SbSc6Se3 (P2_1/m, no. 11) by r2SCAN meta-GGA → mean atomic volume 22 A^3/atom
bcc Fe (Im-3m, no. 229) by r2SCAN+rVV10 → mean atomic volume 12 A^3/atom [expt.: volume = 11.76 Å³/atom (298 K, diffraction)]
Cu2HgS4Si (I-42m, no. 121) by r2SCAN+rVV10 → mean atomic volume 19 A^3/atom
HgSnTe4Tl2 (I-42m, no. 121) by r2SCAN+rVV10 → mean atomic volume 33 A^3/atom [expt.: volume = 31.54 Å³/atom (175 K, diffraction)]
CaZn(CO3)2 (R-3) by r2SCAN meta-GGA → mean atomic volume 11 A^3/atom
Sc2Sn2O7 (C2/m) by r2SCAN meta-GGA → mean atomic volume 14 A^3/atom
CO3Ti3 (P2_1/m, no. 11) by r2SCAN meta-GGA → mean atomic volume 11 A^3/atom
CoNiAs2 (P-3m1) by r2SCAN meta-GGA → mean atomic volume 14 A^3/atom